high-temperature clinoenstatite (MgSiO3) in C2/c by r²SCAN → cell volume per atom 11 Å³ per atom; vs measured: MgSiO3 (Pbca): volume 10.39 Å³/atom (diffraction)
monoclinic Ti₄IrS₈ in C2/m by r²SCAN → mean Ti Bader volume 9.0 Å^3, mean Ir Bader volume 15.6 Å^3, mean S Bader volume 22.2 Å^3
rhombohedral Rb₃CeSm₃Se₈ in R3̄m by r2SCAN+rVV10 → shortest Ce–Se distance 2.87 Å, shortest Sm–Se distance 2.92 Å, shortest Rb–Se distance 3.43 Å
tetragonal La₂Pt₃CuP₄ in P4̄m2 by r²SCAN → La-5d N(E_F) per eV per La atom 0.25, La-4f N(E_F) per eV per La atom 0.065, Pt-5d N(E_F) per eV per Pt atom 0.20, Cu-3d N(E_F) per eV per Cu atom 0.091, P-3p N(E_F) per eV per P atom 0.20
Cs3Rb3CdI8 in R-3m by r2SCAN+rVV10 → number of 5p electrons per iodine atom in filled states 5.7, iodine 5p band centre (filled states only, valence band top at zero) -0.58 eV
LaGaC in C2/m by r²SCAN → nearest-neighbour spacing d(C–C) 1.30 Å, nearest-neighbour spacing d(Ga–Ga) 2.46 Å, shortest La–C distance 2.53 Å
orthorhombic CaAg₄Si₂ in Cmmm by r²SCAN → resistivity × MFP, worst axis 14.9 ×10⁻¹⁶ Ω m²
monoclinic Y₂NiZn in P2₁/m by r²SCAN → computed energy band gap 0.0 eV
C30H34O2 in P-1 by r2SCAN + spin-orbit coupling → electronic band gap at the r2SCAN+SOC level 3.04 eV
triclinic C₂₈H₂₄N₂S₂ in P1̄ by r2SCAN+rVV10 → C11 20.5 GPa, C12 7.0 GPa, C13 10.8 GPa, C22 23.9 GPa, C23 9.6 GPa, C33 16.7 GPa
YScRhPd in F-43m by r²SCAN → shortest Sc–Rh distance 2.91 Å, shortest Y–Pd distance 2.91 Å, shortest Y–Rh distance 2.91 Å
orthorhombic Nb₂Pt₃S₈ in Pbam by r2SCAN + spin-orbit coupling → energy separation of the spin-split valence bands 0.00 meV, spin-splitting parameter α of the valence band 0.00 eV Å, conduction-band spin splitting 0.00 meV, CB spin-splitting coefficient α 0.00 eV Å